DFT results

Within PBE+D3(BJ), BiCl3 (bismuth chloride) in P-31m is found to have a volume of 31 Å³ per atom. Experimentally, BiCl3 (Pna21) has a volume of 27.58 Å³/atom (diffraction). Within MACE-MPA-0+D3(BJ) (machine-learned potential), Rb2CdSeSO6 in R3m is found to have a volume of 17 Å³ per atom. Mn2V in P63/mmc was studied in SevenNet-l3i5 (machine-learned potential), where its volume equals 12 Å³ per atom. MoW2Nb in C2/m (C2/m-type order, 44% pairs of dissimilar atoms) was studied in PET-OMAD-S (machine-learned potential), where its volume equals 16 Å³ per atom. Within DFT-PBE, Co5TmSb in Pnma is found to have a volume of 14 Å³ per atom. Within DFT-PBE, SnO2 (tin dioxide) in Fd-3m is found to have a volume of 29 Å³ per atom. Measurements on SnO2 (P42/mnm) find a volume of 11.92 Å³/atom (diffraction). Pb2LiCsCl6 in P4/mmm (at 4.5 GPa) was studied in PET-OMat-S (machine-learned potential), where its volume equals 31 Å³ per atom. La2CH2 in I-4m2 was studied in vdW-DF-cx, where its volume equals 25 Å³ per atom. Ti3CN2 in Immm was studied in GFN1-xTB (tight binding), where its volume equals 9 Å³ per atom. IrCo3Si4 in R3 was studied in SevenNet-l3i5 (machine-learned potential), where its volume equals 12 Å³ per atom. Within r²SCAN+rVV10, Pd4SnTe5Se5 in P3m1 is found to have a volume of 23 Å³ per atom. Within DFT-PBEsol, Zn6CdMgO8 in Cm (biaxially strained by +1% in the (001) plane) is found to have a volume of 12 Å³ per atom. Ga4SbP4As in R3m was studied in DFT (LDA), where its volume equals 22 Å³ per atom. Within DFT-PBE, HfZrO4 in P4/mmm is found to have a volume of 11 Å³ per atom. ReAsF in P-6m2 was studied in PBE+D3(BJ), where its volume equals 15 Å³ per atom. rutile TaO2 in P42/mnm was studied in SevenNet-0 (machine-learned potential), where its volume equals 12 Å³ per atom. In experiments on TaO2 (I41/a), the volume is 11.31 Å³/atom (diffraction).